Lattice constant c: theory against experiment

RbNdTe2 (R-3m): calculated: GGA-PBEsol 25.17 Å | experiment: 25.365 Å (single crystal, single-crystal X-ray diffraction)
Zr5Sn3C (P63/mcm): calculated: r²SCAN 5.851 Å | experiment: 5.8 Å (diffraction)
YbMnSb2 (P4/nmm): calculated: r²SCAN 10.65 Å; GGA-PBEsol 9.967 Å | experiment: 10.828 Å (tetragonal HfCuSi2 type, single crystal, 300 K, single-crystal X-ray diffraction)
Ni2Ga3 (P-3m1): calculated: GGA-PBEsol 4.849 Å; GGA-PBE 4.92 Å | experiment: 4.882 Å (β', trigonal or hexagonal)
24H-CdI2 (P3m1): calculated: r2SCAN+D3(BJ) 82.87 Å | experiment: 88.8 Å (diffraction); 82.02 Å (diffraction)
Mo6AgSe8 Chevrel phase: calculated: r²SCAN 11.34 Å | experiment: 11.3 Å (rhombohedral, hexagonal axes)
CrNb3S6 (P6322): calculated: GGA-PBEsol 11.89 Å | experiment: 12.076 Å (polycrystal, powder X-ray diffraction); 12.101 Å (hexagonal Nb3CoS6 type, powder x-ray diffraction); 12.108 Å (sqrt3 x sqrt3 Cr-intercalated 2H-NbS2, 293 K, single crystal X-ray diffraction)
Be2Zr (P6/mmm): calculated: r²SCAN 3.252 Å | experiment: 3.24 Å (AlB2 type, X-ray diffraction); 3.25 Å (AlB2 type); 3.23 Å (C32)
NpTe2 (P4/nmm): calculated: GGA-PBEsol 8.613 Å | experiment: 9.004 Å (ZrSiS type)
Sr2NiWO6 (I4/m): calculated: GGA-PBEsol 7.913 Å; r²SCAN 7.954 Å; LDA 7.839 Å; PBE+U 8.074 Å | experiment: 7.913 Å (diffraction); 7.926 Å (1.5 K, neutron powder diffraction)
LaRh6Si4 (P-6m2): calculated: r²SCAN 3.817 Å | experiment: 3.805 Å (single crystal, single-crystal X-ray diffraction)
C11b Ti2Pd: calculated: rev-vdW-DF2 9.884 Å; GGA-PBE 9.975 Å; r²SCAN 9.938 Å; GGA-PBEsol 9.787 Å | experiment: 10.084 Å (C11b); 10.04 Å (C11b)